Calculated properties

DFT (r2SCAN) predicts that EuTiO3 [Pm-3m] (remark: the magnetic order is undecided) has a net magnetic moment μ of 0.0 μ_B/atom. In the lab, EuTiO3 (perovskite, slightly tetragonal at low temperature, I4/mcm) shows a saturation moment per atom of 1.346 μB (powder, SQUID magnetometry).

r2SCAN+rVV10 predicts that CrTlS2 [R-3m] (remark: the magnetic order is undecided) has a net magnetic moment μ of 0.8 μ_B/atom. In experiments on CrTlS2 (phase not stated), the saturation moment per atom is 0.497 μB (powder, 3 K).

DFT (r2SCAN) predicts that CaSrBaLi4Si2N6 [P1] has a net magnetic moment μ of 0.0 μ_B/atom.

r2SCANh gives Ag8PbMg16HgGa6S32 [P-42m] a net magnetic moment μ of 0.0 μ_B/atom.

DFT (r2SCAN) gives ScAu3PtMgO6 [P6322] a net magnetic moment μ of 0.0 μ_B/atom.

DFT (r2SCAN) predicts that Sc2AsTe [R-3m] has a net magnetic moment μ of 0.0 μ_B/atom.

r2SCAN+U gives FeGa(AsO4)2 [P3221] (remark: the magnetic order is undecided) a net magnetic moment μ of 0.1 μ_B/atom.

DFT (r2SCAN) predicts that Re6Ca5O24 [C2] (remark: the magnetic order is undecided) has a net magnetic moment μ of 0.1 μ_B/atom.

r2SCAN+U predicts that CrBO3 (chromium(III) borate) [Pnma] has a net magnetic moment μ of 0.0 μ_B/atom.

DFT (r2SCAN) gives Al14Ba12O33 [P1] a net magnetic moment μ of 0.0 μ_B/atom.

r2SCAN+rVV10 predicts that AlSr3NaAs2Se2 [P2/m] has a net magnetic moment μ of 0.0 μ_B/atom.

DFT (r2SCAN) gives Co15Ge2Si3 [Immm] a net magnetic moment μ of 1.1 μ_B/atom.

r2SCAN+rVV10 gives PtSbI [P-1] a net magnetic moment μ of 0.0 μ_B/atom.

DFT (r2SCAN) gives RuO2 (ruthenium oxide) [I4/m] a net magnetic moment μ of 0.0 μ_B/atom.

DFT (r2SCAN) predicts that Cu4RaSe3 [Cmcm] has a net magnetic moment μ of 0.0 μ_B/atom.

r2SCAN+rVV10 predicts that Sb2TeSe2 [Pnma] has a net magnetic moment μ of 0.0 μ_B/atom.